First-principles data

PET-OMAD-S+D3(BJ) (machine-learned potential) run on Sc5In2GaN8 [Cm] finished: lowest optical phonon at the zone centre (negative if imaginary) = 107.2 cm⁻¹
MACE-MPA-0 (machine-learned potential) run on Ga2VSc [Pmmm, no. 47] finished: lowest optical phonon at the zone centre (negative if imaginary) = 92.86 cm⁻¹
PET-OMat-S (machine-learned potential) run on Mn3TiO6 [R3, no. 146] finished: lowest optical phonon at the zone centre (negative if imaginary) = 147.8 cm⁻¹
MACE-MPA-0 (machine-learned potential) run on AlAgCoTi [P4mm, no. 99], biaxially strained by -3.6% in the (001) plane finished: lowest optical phonon at the zone centre (negative if imaginary) = 92.85 cm⁻¹
PET-OMAD-S (machine-learned potential) run on PdVGe [P4/nmm, no. 129] finished: lowest optical phonon at the zone centre (negative if imaginary) = 81.47 cm⁻¹
PBE+D3(BJ) run on SbNbS4 [P-6m2, no. 187] finished: lowest optical phonon at the zone centre (negative if imaginary) = 24.66 cm⁻¹
PBEsol run on NaLiLu2O4 [I-4m2] finished: lowest optical phonon at the zone centre (negative if imaginary) = 97.71 cm⁻¹, mean electronic relative permittivity = 3.738
SevenNet-l3i5 (machine-learned potential) run on Hf5CN4 [R-3m, no. 166] finished: lowest optical phonon at the zone centre (negative if imaginary) = 66.01 cm⁻¹
MACE-MPA-0+D3(BJ) (machine-learned potential) run on NbCsO3 [Amm2, no. 38] finished: lowest optical phonon at the zone centre (negative if imaginary) = 75.61 cm⁻¹
MACE-MPA-0 (machine-learned potential) run on Pb2SSe [P4/mmm, no. 123], +1% uniaxial deformation along [001] finished: lowest optical phonon at the zone centre (negative if imaginary) = -54.89 cm⁻¹
PET-OMAD-S (machine-learned potential) run on Hf3ZrCAs3 [Amm2] finished: lowest optical phonon at the zone centre (negative if imaginary) = 67.68 cm⁻¹
PBE run on ZnBeO2 [P3m1, no. 156] finished: lowest optical phonon at the zone centre (negative if imaginary) = 178.9 cm⁻¹, mean electronic relative permittivity = 3.851
Stillinger-Weber (force field) run on zinc-blende ZnS [F-43m, no. 216], biaxially strained by +1% in the (111) plane finished: lowest optical phonon at the zone centre (negative if imaginary) = 467.4 cm⁻¹
PET-OMat-S (machine-learned potential) run on TaBiBa2S6 [R-3, no. 148] finished: lowest optical phonon at the zone centre (negative if imaginary) = -68.04 cm⁻¹
PBE+D3(BJ) run on InS [C2/m, no. 12] finished: lowest optical phonon at the zone centre (negative if imaginary) = 53.68 cm⁻¹
PBEsol run on InScN2 [C2/m, no. 12] finished: lowest optical phonon at the zone centre (negative if imaginary) = 124.3 cm⁻¹, mean electronic relative permittivity = 9.572, long-wavelength refractive index (mean over directions) = 3.094
PBEsol run on BaGeZr2O6 [Pmm2, no. 25] finished: lowest optical phonon at the zone centre (negative if imaginary) = -157.0 cm⁻¹, mean electronic relative permittivity = 5.193, long-wavelength refractive index (mean over directions) = 2.279
SevenNet-0 (machine-learned potential) run on Ta2S5 [Cmmm] finished: lowest optical phonon at the zone centre (negative if imaginary) = -128.2 cm⁻¹
LDA run on AlGa2P3 [P3m1, no. 156] finished: lowest optical phonon at the zone centre (negative if imaginary) = 74.33 cm⁻¹, mean electronic relative permittivity = 9.817
PET-OMAD-S+D3(BJ) (machine-learned potential) run on Li2PBiO6 [R3, no. 146] finished: lowest optical phonon at the zone centre (negative if imaginary) = 136.8 cm⁻¹
SevenNet-0 (machine-learned potential) run on L10 PtNi [P4/mmm] finished: lowest optical phonon at the zone centre (negative if imaginary) = 141.3 cm⁻¹
MACE-MPA-0+D3(BJ) (machine-learned potential) run on TiHfBiNaO6 [F-43m, no. 216] finished: lowest optical phonon at the zone centre (negative if imaginary) = -247.0 cm⁻¹
LDA run on TaLaO4 [P-4m2, no. 115] finished: lowest optical phonon at the zone centre (negative if imaginary) = -198.2 cm⁻¹, mean electronic relative permittivity = 6.271, long-wavelength refractive index (mean over directions) = 2.504, birefringence (extraordinary less ordinary index) = -0.176 [expt.: TaLaO4 (monoclinic P21/c): electronic permittivity 4.63 (ceramic, 300 K, infrared reflectivity fit)]
PET-OMAD-S+D3(BJ) (machine-learned potential) run on Cu2Ga2S3Se [C2] finished: lowest optical phonon at the zone centre (negative if imaginary) = 64.02 cm⁻¹